Simulation summary

With r2SCAN, we obtain for MgCdZn3S5 (space group R3m) a volume of 21.3 Å³ per atom.
With r2SCAN, we obtain for Zn$_{6}$ScMg$_{2}$ (space group P6/mmm) a formation energy of -0.19 eV per atom.
Calculations on Sn$_{2}$AcKSe$_{4}$ (space group I4/mmm) with HSE06 yield a formation energy of -1.15 eV per atom.
With r2SCAN, we obtain for Fe$_{7}$Mn (space group Fm$\bar{3}$m) (at the lattice parameters of MnNi$_{7}$) (remark: without LO-TO splitting) a highest zone-center phonon frequency of 413 cm⁻¹.
Calculations on Tl$_{3}$La$_{3}$S$_{3}$TeSe$_{2}$ (space group Cm) with r2SCAN yield a static dielectric constant of 21.2.
With r²SCAN0, we obtain for SnPb$_{7}$Se$_{8}$ (space group P4/mmm) (remark: doubtful: the k-mesh, or the interpolation on it, may be too coarse) a calculated band gap of 1.16 eV.
With r2SCAN, we obtain for YAg$_{2}$RbCl$_{6}$ (space group R$\bar{3}$) a lowest optical phonon at the zone centre (negative if imaginary) of 33.59 cm⁻¹, a mean electronic relative permittivity of 2.686, a long-wavelength refractive index (mean over directions) of 1.639 and a birefringence (extraordinary less ordinary index) of -0.161.
Calculations on Zn$_{2}$BN$_{2}$Cl (space group C2/c) with PBEsol yield a volume of 13.8 Å³ per atom.
With LDA, we obtain for Ca2Cu4Te3Se (space group Cm) a calculated smallest direct gap of 0.464 eV.
With PBEsol+DMFT, we obtain for RhKO$_{2}$ (space group R$\bar{3}$m) a largest lasting moment of a d shell in the paramagnet of 0.000 μB and a largest instantaneous moment of a d shell of 1.012 μB.
With LDA, we obtain for NiS (space group Fm$\bar{3}$m) a formation energy of -0.41 eV per atom. When NiS (millerite, R3m) is measured, the formation enthalpy is -82 kJ/mol (298.15 K).
With PBEsol+SOC, we obtain for Na3VH6 (space group R-3) a net magnetic moment of 0.20 μB per atom.
Calculations on Pb$_{3}$SnC$_{2}$Ge$_{2}$ (space group Pmm2) with HSE06 yield a formation energy of 0.98 eV per atom.
Calculations on SnGe8C3 (space group Pmm2) with r2SCAN yield a formation energy of 0.75 eV per atom.
With r2SCAN, we obtain for SrBaTe$_{2}$ (space group R$\bar{3}$m) (uniaxial strain ε = +3% along [11$\bar{2}$0]) a volume of 41.3 Å³ per atom.
Calculations on scheelite-type ScVO4 (space group I41/a) (-0.75% biaxial strain in the (001) plane) with PBEsol (remark: without LO-TO splitting) yield a highest zone-center phonon frequency of 830 cm⁻¹. In the lab, unstrained ScVO4 (I41/a) shows a highest zone-centre phonon of 826.1 cm⁻¹ (powder, Raman).